| Compound | Symmetry | Case | measured | Method | Remark | Result |
|---|---|---|---|---|---|---|
| TiAg | Pmma | - | - | HISS | - | near-Fermi-level density of states (DOS, window half-width ≈ 0.2 eV) 0.521 states/eV per atom; spin polarization around the Fermi energy -5.34 %; largest local spin magnetic moment μ_spin 1.431 μ_B |
| CdMg2Cu2 | I4/mmm | - | - | optB88-vdW | doubtful | near-Fermi-level density of states (DOS, window half-width ≈ 0.2 eV) 0.330 states/eV per atom |
| L12 TiRh3 | - | -1.5% [001] uniaxial strain | - | HSE06 | - | near-Fermi-level density of states (DOS, window half-width ≈ 0.2 eV) 0.593 states/eV per atom; average Fermi velocity 5.623 10⁵ m/s; strain energy 2.821 meV atom⁻¹; σ (uniaxial, tension positive) -4.459 GPa |
| CaAuMnSi2 | I-4m2 | - | - | PBEsol+SOC | - | near-Fermi-level density of states (DOS, window half-width ≈ 0.2 eV) 0.527 states/eV per atom; largest local spin magnetic moment μ_spin 3.275 μ_B; maximum on-site orbital magnetic moment (absolute value) 0.017 μ_B |
| NbTiSSe3 | P3m1 | - | - | HSE06+D3(BJ) | - | near-Fermi-level density of states (DOS, window half-width ≈ 0.2 eV) 0.354 states/eV per atom; Voigt–Reuss–Hill shear modulus 30.97 GPa; Young's modulus (Voigt–Reuss–Hill average) 78.66 GPa; C11 171.0 GPa; C12 53.43 GPa; C13 14.73 GPa |
| TaPd2Al | P4/mmm | (001)-plane biaxial strain: +2% | - | HSE06 | - | near-Fermi-level density of states (DOS, window half-width ≈ 0.2 eV) 0.494 states/eV per atom; average Fermi velocity 6.339 10⁵ m/s; strain energy 7.351 meV atom⁻¹; avg. in-plane stress (+ = tension) 4.039 GPa |
| Zr6CSb | R-3 | on the lattice of Ti6CSb | - | optB88-vdW | - | near-Fermi-level density of states (DOS, window half-width ≈ 0.2 eV) 0.782 states/eV per atom |
| Ru2Al3 | P-3m1 | - | - | optPBE-vdW | - | near-Fermi-level density of states (DOS, window half-width ≈ 0.2 eV) 0.396 states/eV per atom |
| TiReSeTe3 | P3m1 | - | - | PBEsol | - | near-Fermi-level density of states (DOS, window half-width ≈ 0.2 eV) 0.613 states/eV per atom |
| Hf2W | I4/mmm | - | - | WC | - | near-Fermi-level density of states (DOS, window half-width ≈ 0.2 eV) 1.425 states/eV per atom; average Fermi velocity 3.365 10⁵ m/s |
| RuPtO4 | Cmmm | under 2 GPa | - | PBEsol | - | near-Fermi-level density of states (DOS, window half-width ≈ 0.2 eV) 0.623 states/eV per atom |
| ZrPd5 | Cmmm | - | - | vdW-DF3-opt2 | - | near-Fermi-level density of states (DOS, window half-width ≈ 0.2 eV) 0.426 states/eV per atom |
| MoRe8 | I4/mmm | - | - | HSE06 | - | near-Fermi-level density of states (DOS, window half-width ≈ 0.2 eV) 0.752 states/eV per atom |
| Cu4AlSn | F-43m | - | - | PBEsol | doubtful | near-Fermi-level density of states (DOS, window half-width ≈ 0.2 eV) 0.263 states/eV per atom |
| Co2FeAl | Fm-3m | -1.2% uniaxial strain along [001] | CoFe0.5Al0.5 (Pm-3m): ordered moment = 2.68 μB (film, 10 nm, for Fe, 300 K, XMCD sum rules) | MVS | - | near-Fermi-level density of states (DOS, window half-width ≈ 0.2 eV) 0.510 states/eV per atom; average Fermi velocity 4.324 10⁵ m/s; spin polarization around the Fermi energy -34.68 %; largest local spin magnetic moment μ_spin 2.983 μ_B |
| Cu3CeBi2 | P-3m1 | - | - | HISS | - | near-Fermi-level density of states (DOS, window half-width ≈ 0.2 eV) 0.688 states/eV per atom; spin polarization around the Fermi energy 87.54 %; largest local spin magnetic moment μ_spin 1.195 μ_B |